DFT results

infinite-layer SrCuO₂, antimony at the copper position, Sb doping level: 12.5%; DFT-r2SCAN; cell parameter a 3.953 Å; c-axis length 3.461 Å; mean distance between the dopant and its 4 nearest neighbours 2.057 Å; change in average atomic volume 2.789 %
rock-salt indium phosphide in No. 225, tellurium at the indium position, 1-in-27 replacement; DFT (LDA) (remark: doubtful: it includes the strain energy of another functional's geometry); energy of substitution 0.51 eV
PdSnSe₃ in No. 11; DFT (LDA); average DOS within approximately ±0.2 eV of the Fermi level 0.397 states/eV per atom
Y₂RuIr₃Ga₄ in No. 115, neutral iridium-on-gallium antisite defect (site 1 of 3), 30-site supercell; DFT-PBEsol; average DOS within approximately ±0.4 eV of the Fermi level 0.633 states/eV per atom
barium disilicide, (010) surface slab, ~8 Å thick; SCAN+rVV10; ionisation energy 3.58 eV
Zr₃MoC₂N₂ in No. 8; DFT-PBEsol; Debye characteristic temperature from elastic data 671.6 K
Ti₂TaSb in No. 123, (110) surface plane, 4.9 Å thick; DFT-r2SCAN; specific surface energy 1.50 J/m²
BaSr₂Mg₃O₆ in No. 5; rigid-ion Morse (force field); cell volume per atom 16.2 A^3/atom
ordered Sn₀.₅Ge₀.₂₅Si₀.₂₅O₂ in No. 44, (100) surface plane, 9.7 Å thick; DFT-PBEsol; electron affinity (EA) 6.01 eV
La₂Pd₆P in No. 166, (0001) surface plane, 22.6 Å thick; DFT-r2SCAN; E_vac − E_F 4.13 eV
FeCo₅ in No. 164, (101̄0) surface plane, 6.8 Å thick; DFT-PBEsol (remark: doubtful: the cells may differ in a second way, such as a distortion that only some of them made, so their differences needn't come from the stated change); specific surface energy 2.56 J/m²
Nb₅Cr₄Fe in No. 123; DFT-PBEsol; magnetic moment 0.04 Bohr magnetons per atom
Nb₄Sn₃ in No. 139; DFT-HSE06; average DOS within approximately ±0.4 eV of the Fermi level 0.437 states/eV per atom
W₅Mo₄ in No. 12; EAM (force field); cell volume per atom 15.9 A^3/atom
Cs₂MgI₄ in No. 139; DFT-r2SCAN; ΔE_f -1.68 eV atom⁻¹
Mn₃Co₃Si₂ in No. 160; DFT-HSE06; calculated band-gap energy 0.00 eV
scheelite-type ScVO4 in I41/a, Zn substituting for Sc, 1 in 10; DFT (LDA); calculated width of the largest electronic gap close to E_F 2.278 eV; calculated energy of the lowest unoccupied state relative to the highest occupied state 0.000 eV [experimental value: undoped ScVO4 (I41/amd): optical gap = 3.49 eV (77 K, lowest band of the luminescence excitation spectrum)]
Ge₂ZrF₈ in No. 12, nanosheet, 2L; vdW-DF2 (remark: doubtful); CBM effective mass 1.75 m₀
Rb₂NaRhBr₆ in No. 164; DFT-PBEsol; K_0 9 GPa
Cu₂HgGeSSe₃ in No. 8, (010) surface plane, 4.0 Å thick; DFT-PBEsol; specific surface energy 0.42 J/m²
KZrSe₂F in No. 11, (010) surface plane, 7.7 Å thick; DFT-HSE06; ionisation energy 5.91 eV
NaFe₂BiO₆ in No. 146, neutral vacancy on the bismuth sublattice, 40-site supercell, all Δμ = 0 relative to the elemental phases; DFT-r2SCAN; defect formation energy 5.11 eV
Mg₃Ir₂PtIn₃ in No. 189, (101̄0) surface plane, 13.2 Å thick; vdW-DF-C09; average DOS within approximately ±0.2 eV of the Fermi level 0.419 states/eV per atom
ordered TiTe₁.₅Se₁.₅ in No. 6; SCAN+rVV10 (remark: doubtful: it includes the strain energy of another functional's geometry); ΔE_f -0.74 eV atom⁻¹